DFT results

According to r2SCAN, La7GaNb24O72 in Cm has a volume per atom of 14 Å³ per atom. At the r2SCAN level, La15ScSi24O72 in P1 shows a volume per atom of 14 Å³ per atom. According to r2SCAN, LaGd3Ta12O36 in Cm has a volume per atom of 13 Å³ per atom. At the r2SCAN level, Tm$_3$Mg$_3$ZnGa$_2$ in P$\bar{6}$2m shows a volume per atom of 22 Å³ per atom. At the r2SCAN level, Sr$_{32}$V$_7$MoN$_{32}$ in P1 shows a volume per atom of 19 Å³ per atom. According to r2SCAN, rock-salt AgF in Fm-3m (no spin) has a volume per atom of 15 Å³ per atom. Experiment gives AgF (Fm-3m) a volume of 14.89 Å³/atom (diffraction). According to r2SCAN, KCu$_4$As$_2$ in R$\bar{3}$m has a volume per atom of 18 Å³ per atom. At the r2SCAN level, Ag$_2$InBS$_4$ in I$\bar{4}$ shows a volume per atom of 20 Å³ per atom. According to B3LYP, Y$_8$CrV$_7$O$_{32}$ in I$\bar{4}$ has a volume per atom of 12 Å³ per atom. At the r2SCAN+U level, SrAu$_2$O$_4$ in I4$_1$/a shows a volume per atom of 14 Å³ per atom. When it is measured, the volume is 13.88 Å³/atom (diffraction). At the PBEsol level, Cu$_{15}$CdGa$_4$ in P4/mmm shows a volume per atom of 12 Å³ per atom. According to r2SCANh, ordered Cu$_3$PTe$_{0.125}$Se$_2$S$_{1.875}$ in P1 has a volume per atom of 19 Å³ per atom. At the HSE06 level, HgS2 in Pbca (no spin) shows a volume per atom of 26 Å³ per atom. At the r2SCAN level, Mg$_8$ScIr$_7$F$_{48}$ in R$\bar{3}$ shows a volume per atom of 13 Å³ per atom. According to r2SCAN, BaNi2Al3 in P6/mmm has a volume per atom of 18 Å³ per atom. At the r2SCAN level, Ca3Bi2Te6 in R-3m shows a volume per atom of 34 Å³ per atom.